DFT results

DFT (PBEsol) predicts that Ge$_{2}$Nb$_{3}$Ta$_{3}$ (No. 155) (+0.75% uniaxial strain along [0001]) has a N(E) within ~0.2 eV of E$_{F}$ of 1.211 states/eV per atom, a strain-induced change in total energy of 0.416 meV/atom and a tension-positive uniaxial stress of 1.219 GPa.
DFT (PBEsol) predicts that IrNiSi$_{2}$ (No. 31) (+3% biaxial strain in the (001) plane) has a N(E) within ~0.2 eV of E$_{F}$ of 0.205 states/eV per atom, a strain-induced change in total energy of 23.96 meV/atom and a direction-averaged in-plane stress σ$_{ip}$ (positive for tension) of 9.390 GPa.
DFT (PBE) predicts that S$_{3}$TiY (No. 221) (remark: doubtful) has a N(E) within ~0.2 eV of E$_{F}$ of 0.379 states/eV per atom.
DFT (PBEsol) predicts that IrPdNi2Si4 (Pm) has a N(E) within ~0.2 eV of E$_{F}$ of 0.278 states/eV per atom.
DFT (r2SCAN) predicts that Ge$_{2}$La$_{2}$Mg (No. 127) has a N(E) within ~0.2 eV of E$_{F}$ of 0.312 states/eV per atom.
DFT (r2SCAN) gives Nb$_{3}$P$_{4}$V (No. 25) (remark: doubtful) a N(E) within ~0.2 eV of E$_{F}$ of 0.244 states/eV per atom.
DFT (PBE) predicts that Fe$_{2}$O$_{3}$ (No. 167) (-3% uniaxial strain along [0001]) has a N(E) within ~0.2 eV of E$_{F}$ of 0.791 states/eV per atom, a spin polarization near the Fermi level of -99.27 %, a maximum atom-resolved spin moment of 0.941 μ_B, a strain-induced change in total energy of 5.680 meV/atom and a tension-positive uniaxial stress of -6.731 GPa. As measured, unstrained Fe2O3 (hematite, R-3c) has an ordered moment of 4.9 μB (for Fe, bulk).
DFT (r2SCAN) gives Cr$_{2}$Te$_{3}$ (No. 148) a N(E) within ~0.2 eV of E$_{F}$ of 0.234 states/eV per atom, a spin polarization near the Fermi level of 74.72 % and a maximum atom-resolved spin moment of 3.442 μ_B. Measurements on Cr2Te3 (trigonal, Cr-deficient NiAs-type, P-31c) find an ordered moment of 2.6 μB (for Cr, neutron diffraction).
DFT (PBE) predicts that ordered Ta₃Sn₀.₅Ge₀.₅ (Pm3̄, no. 200) has a N(E) within ~0.2 eV of E$_{F}$ of 1.133 states/eV per atom.
DFT (r2SCAN) predicts that MoO$_{6}$Sr$_{2}$W (No. 225) has a N(E) within ~0.2 eV of E$_{F}$ of 0.185 states/eV per atom, a spin polarization near the Fermi level of -49.39 % and a maximum atom-resolved spin moment of 1.245 μ_B.
RPBE predicts that AgAlCo (No. 107) (+1.6% uniaxial strain along [001]) (remark: doubtful) has a N(E) within ~0.2 eV of E$_{F}$ of 0.498 states/eV per atom.
WC gives Al$_{6}$TaW (No. 187) a N(E) within ~0.2 eV of E$_{F}$ of 0.611 states/eV per atom.
DFT (PBE) gives HfSn$_{2}$ (No. 180) (+1.2% biaxial strain in the (0001) plane) a N(E) within ~0.2 eV of E$_{F}$ of 0.426 states/eV per atom and a direction-averaged in-plane stress σ$_{ip}$ (positive for tension) of 2.251 GPa.
DFT (PBE) gives bcc Ta a N(E) within ~0.2 eV of E$_{F}$ of 1.347 states/eV per atom and a Fermi velocity averaged over the Fermi surface of 5.884 10⁵ m/s.
DFT (LDA) gives BrNNb (No. 31) (+1.5% uniaxial strain along [100], other dimensions held) a N(E) within ~0.2 eV of E$_{F}$ of 0.460 states/eV per atom.
r²SCAN+D3(BJ) predicts that Bi$_{4}$SeTe$_{5}$ (No. 8) (at 4 GPa) has a N(E) within ~0.2 eV of E$_{F}$ of 0.037 states/eV per atom.
DFT (PBE) predicts that B2 NiTi has a N(E) within ~0.2 eV of E$_{F}$ of 1.389 states/eV per atom and a Fermi velocity averaged over the Fermi surface of 3.387 10⁵ m/s.
DFT (PBE) predicts that AgCu$_{2}$Ni (No. 3) has a N(E) within ~0.2 eV of E$_{F}$ of 0.511 states/eV per atom.
DFT (PBEsol) gives HfN$_{4}$Zr$_{3}$ (No. 65) (+1.6% biaxial strain in the (010) plane) a N(E) within ~0.2 eV of E$_{F}$ of 0.328 states/eV per atom, a strain-induced change in total energy of 11.92 meV/atom and a direction-averaged in-plane stress σ$_{ip}$ (positive for tension) of 9.709 GPa.
DFT (r2SCAN) predicts that PtRu (No. 166) (+0.5% biaxial strain in the (0001) plane) has a N(E) within ~0.2 eV of E$_{F}$ of 1.356 states/eV per atom, a Fermi velocity averaged over the Fermi surface of 4.536 10⁵ m/s, a strain-induced change in total energy of 1.208 meV/atom and a direction-averaged in-plane stress σ$_{ip}$ (positive for tension) of 2.997 GPa.
LDA (VWN) gives HgIn (No. 166) (-1.2% biaxial strain in the (0001) plane) a N(E) within ~0.2 eV of E$_{F}$ of 0.409 states/eV per atom and a Fermi velocity averaged over the Fermi surface of 12.54 10⁵ m/s.
DFT (PBE) gives ReSTe (P-6m2) a N(E) within ~0.2 eV of E$_{F}$ of 0.879 states/eV per atom.
DFT (PBE) gives HfSi$_{4}$V$_{3}$ (No. 25) a N(E) within ~0.2 eV of E$_{F}$ of 0.625 states/eV per atom.
DFT (PBEsol) gives rock-salt NV a N(E) within ~0.2 eV of E$_{F}$ of 0.859 states/eV per atom, a Fermi velocity averaged over the Fermi surface of 4.358 10⁵ m/s, a G$_{Hill}$ of 171.4 GPa, a VRH Young's modulus of 440.9 GPa, a C11 of 688.1 GPa and a C12 of 170.4 GPa. In experiments on NV (Fm-3m), the shear modulus is 159 GPa (isotropic average) and the Young's modulus is 380 GPa (cubic, 298 K). In experiments on NV (Fm-3m), the C11 is 533 GPa (film, line-focus acoustic microscopy) and the C12 is 135 GPa (film, line-focus acoustic microscopy).